Calculated properties

crystal; space group; expt.; functional; V/N [Å^3/atom]
Mg2In3; R-3m, No. 166; -; r²SCAN; 24
Ir3Rh3Ti2; Pmmm, No. 47; -; PET-OMAD-S (machine-learned potential); 14
Y6P5As; C2/m, No. 12; -; r²SCAN; 23
BaCaIrGa; R3m, No. 160; -; r²SCAN; 33
Tl2ZrBr6; R-3, No. 148; -; optB88-vdW; 32
Ti5NbMo4Co2; I4/mmm, No. 139; -; GGA-PBEsol; 15
CaNbRh2; P4/mmm, No. 123; -; GGA-PBEsol; 18
ZrIBr; Cm; -; HSE06+D3(BJ); 28
Ca2MgIn6; P-3m1; -; PET-OMat-S (machine-learned potential); 27
ordered Hf0.5Ti0.5Ni; R-3m, No. 166; -; r²SCAN; 15
ordered Sc2Si0.5Ge1.5O7; R-3m, No. 166; -; GGA-PBEsol; 10
Cd4Au4In3Sn; P-43m; -; PET-OMat-S (machine-learned potential); 24
Co3NiS8; C2/m, No. 12; -; r2SCAN+rVV10; 15
AlGa5Si6P6; Cm, No. 8; -; GGA-PBEsol; 20
ordered CdS0.25Se0.75; C2/m, No. 12; -; r²SCAN; 22
macedonite (PTO); -; volume 12.68 Å³/atom (298 K, diffraction); GGA-PBEsol; 13
CaMg3Ti4O12; Pm, No. 6; -; rigid-ion Morse (force field); 10
Co4MnAlGa2; P4/mmm, No. 123; -; r²SCAN; 11
ordered Sr3Al1.5Ga0.5As4; P1, No. 1; -; r²SCAN; 27
Pt8ZnIn5Ga2; Amm2, No. 38; -; r²SCAN; 17
BaZn2AlGe; I4mm, No. 107; -; r²SCAN; 22
In3P2Sb; Cm, No. 8; -; GGA-PBEsol; 28
InSnSb; P3m1, No. 156; -; MACE-MPA-0 (machine-learned potential); 30
ordered CaPb2Se1.5S1.5; Pmmm, No. 47; -; PET-OMat-S (machine-learned potential); 28
FeNi6; Immm, No. 71; -; EAM (force field); 11
Ge2ZnO2Cl2; P-1; -; rev-vdW-DF2; 18
PtNiCu3; Imm2, No. 44; -; GGA-PBEsol; 12
Zr2NiAsP; P63/mmc; -; PET-OMat-S (machine-learned potential); 17
Ta3VS10; Pm; -; r2SCAN+D3(BJ); 27
ordered Ga0.2In0.8As0.1P0.3Sb0.6; Pm, No. 6; -; GGA-PBEsol; 30
Nb6AlSi2C3; Cmcm; -; r²SCAN; 14
Cu3Au-type PdCu3; -; volume 12.56 Å³/atom (diffraction); MACE-MPA-0 (machine-learned potential); 13